Compound  Symmetry  Case  Method  Result  measured
UAu2  Cmmm, #65  under biaxial strain of +3% in the (001) plane  SevenNet-l3i5 (machine-learned potential)  volume 21 Å³ per atom  unstrained UAu2 (P-3m1): volume 20.30 Å³/atom (diffraction)
C5FeO5  C2/c, #15  P = 0.5 GPa  M11-L  calculated smallest direct gap 3.353 eV  -
HfGe2Si3N8  Pm  -  MACE-MPA-0 (machine-learned potential)  bulk modulus 172 GPa  -
V2MoO8  C2/m, #12  P = 4 GPa  SOGGA  density of states within about 0.4 eV of the Fermi level 0.159 states/eV per atom  -